Computed values

## Mg5S4Te in I-4m2
PET-MAD-S 1.6 (machine-learned potential) results
cell volume per atom: 24.6 A^3/atom

## Bi$_2$Se$_3$ in R$\bar{3}$m
r²SCAN results
cell volume per atom: 27.6 A^3/atom
lab value: volume 28.38 Å³/atom (diffraction)

## CuPt-ordered In$_2$PAs in R3m
GGA-PBEsol results
cell volume per atom: 26.8 A^3/atom

## NaLiZnS$_2$ in I$\bar{4}$m2
WC results
cell volume per atom: 18.5 A^3/atom

## SnGe$_2$SiO$_8$ in Imm2
r²SCAN results
cell volume per atom: 9.6 A^3/atom

## cubic Laves phase MgZn$_2$, -2% isotropic strain within the (001) plane
GGA-PBE results
cell volume per atom: 15.8 A^3/atom
lab value: unstrained MgZn2 (P63/mmc): volume 16.23 Å³/atom (diffraction)

## YScAlN$_3$ in Amm2, P = 12 GPa
GGA-PBEsol results
cell volume per atom: 11.0 A^3/atom

## rhombohedral AgBiSe2 in R-3m
GGA-PBEsol results
cell volume per atom: 23.8 A^3/atom
lab value: volume 24.77 Å³/atom (diffraction)